{"formula": "RbGaSiO4", "sg": "P63", "xc": "DFT (PBE)", "E_form [eV per atom]": -2.31}
{"formula": "KHgAs", "sg": "P6₃/mmc", "xc": "hybrid DFT (HSE06)", "atomic volume [Å³/atom]": 30.5, "observed": "volume = 29.24 Å³/atom (diffraction)"}
{"formula": "MnSc2CrO7", "sg": "C2/m", "xc": "DFT (r2SCAN)", "atomic volume [Å³/atom]": 10.1}
{"formula": "NaHS (sodium sulfhydrate)", "sg": "P3₁12", "xc": "DFT (r2SCAN)", "shear modulus [GPa]": 6, "Young's modulus of elasticity [GPa]": 17}
{"formula": "Cu₂Zn₂Al₄Te₉", "sg": "C2", "xc": "r2SCAN+rVV10", "E_form [eV per atom]": -0.47}
{"formula": "Cs2HgSn", "sg": "P63/mmc", "xc": "DFT (r2SCAN)", "E_form [eV per atom]": -0.25}
{"formula": "Ba₃Fe₂O₅(OH)₄", "sg": "P1", "xc": "r2SCAN+rVV10", "net spin moment [μ_B/atom]": 0.00}
{"formula": "BaZnPF", "sg": "P4/nmm", "xc": "PBEsol, fully quasi-harmonic", "direction-averaged CLTE (PBEsol, full QHA, T = 300 K) [ppm/K]": 17.4}
{"formula": "NaInS2", "sg": "Cm", "xc": "r2SCAN+rVV10", "net spin moment [μ_B/atom]": 0.00}
{"formula": "Zr₂VGe₃Sb₃", "sg": "P4/nmm", "xc": "DFT (r2SCAN)", "largest local moment [μB]": 0.42, "saturation magnetisation μ_0M_s [T]": 0.00, "magnitude of the spin polarisation P at the Fermi energy [%]": 0.0, "energy of the lowest non-ferromagnetic order relative to the ferromagnetic state [meV per magnetic atom]": 0.0}
{"formula": "Li10Fe9O19", "sg": "C2/m", "xc": "r2SCAN+U", "net spin moment [μ_B/atom]": 0.00}
{"formula": "Gadox (gadolinium oxysulphide)", "xc": "r2SCAN+rVV10", "D_calc [g/cm^3]": 7.41, "energy relative to the most stable decomposition products [meV/atom]": -126, "atomisation energy per atom [eV per atom]": 6.95, "observed": "density = 7.3 g/cm³ (Tb-activated phosphor)"}
{"formula": "Mn7Zr2S11", "sg": "C2/m", "xc": "hybrid DFT (HSE06)", "computed direct gap E_g^dir [eV]": 1.48}
{"formula": "BaNi₂F₆", "sg": "Fm3̄m", "xc": "DFT (r2SCAN)", "D_calc [g/cm^3]": 4.84, "atomisation energy per atom [eV per atom]": 4.74}
{"formula": "LiMn₄O₅", "sg": "C2/m", "xc": "DFT (r2SCAN)", "net spin moment [μ_B/atom]": 0.00}
{"formula": "BaMg₄GeSb₂", "sg": "R3̄m", "xc": "DFT (r2SCAN)", "atomic volume [Å³/atom]": 28.3}
{"formula": "Ti4Co5Si4", "sg": "P-43m", "xc": "DFT (r2SCAN)", "atomic volume [Å³/atom]": 13.3}
{"formula": "Li₂MnCl₄", "sg": "Imma", "xc": "r2SCAN+U+rVV10", "computed direct gap E_g^dir [eV]": 4.33}
{"formula": "spinel CoFe2O4", "sg": "Fd-3m", "xc": "DFT (PBE)", "net spin moment [μ_B/atom]": 0.71, "observed": "saturation moment per atom = 0.529 μB (spinel, 0 K)"}
{"formula": "ThNi2Si2", "sg": "I4/mmm", "xc": "DFT (r2SCAN)", "atomic volume [Å³/atom]": 15.8, "observed": "volume = 15.87 Å³/atom (diffraction)"}
{"formula": "Rb₂ZnSiS₄", "sg": "I4̄", "xc": "r2SCAN+rVV10", "atomic volume [Å³/atom]": 25.3}
{"formula": "Lu2YAl3", "sg": "P-3m1", "xc": "DFT (r2SCAN)", "shear modulus [GPa]": 40, "Young's modulus of elasticity [GPa]": 101}
{"formula": "Mg2NbN3", "sg": "C2/m", "case": "compare: structure", "xc": "DFT-LDA", "band gap calculated within the local density approximation [eV]": 0.80}
{"formula": "(PBr₃)(P₄O₉)", "sg": "R3m", "xc": "r2SCAN+D4", "E_form [eV per atom]": -1.63}
{"formula": "δ-tripotassium hexafluoroaluminate", "xc": "DFT (r2SCAN)", "E_form [eV per atom]": -3.42, "observed": "K3AlF6 (I41/a): formation enthalpy = -3330 kJ/mol, or -3.45 eV/atom (298 K, thermochemical tables)"}
{"formula": "YB₈", "sg": "R3̄m", "xc": "DFT (r2SCAN)", "E_form [eV per atom]": -0.08}
{"formula": "TaFe₃", "sg": "P4/mmm", "xc": "DFT (r2SCAN)", "D_calc [g/cm^3]": 11.31, "energy relative to the most stable decomposition products [meV/atom]": 178, "atomisation energy per atom [eV per atom]": 5.37, "density of states at the Fermi energy [per eV per atom]": 0.59}
{"formula": "Cr4GeS8", "sg": "F-43m", "xc": "DFT (PBE)", "computed energy gap [eV]": 0.00}
{"formula": "NaCrPO₄", "sg": "P1̄", "xc": "r2SCAN+U+rVV10", "E_form [eV per atom]": -2.33}
{"formula": "Ca₂Mn₂PdSb₄", "sg": "P4mm", "xc": "DFT (r2SCAN)", "D_calc [g/cm^3]": 5.88, "energy relative to the most stable decomposition products [meV/atom]": 47, "atomisation energy per atom [eV per atom]": 3.43, "density of states at the Fermi energy [per eV per atom]": 0.30}
{"formula": "YScCuZn", "sg": "P4/nmm", "xc": "DFT (PBEsol)", "E_form [eV per atom]": -0.29}
{"formula": "α-gallium germanium telluride", "xc": "hybrid DFT (HSE06)", "computed direct gap E_g^dir [eV]": 0.90}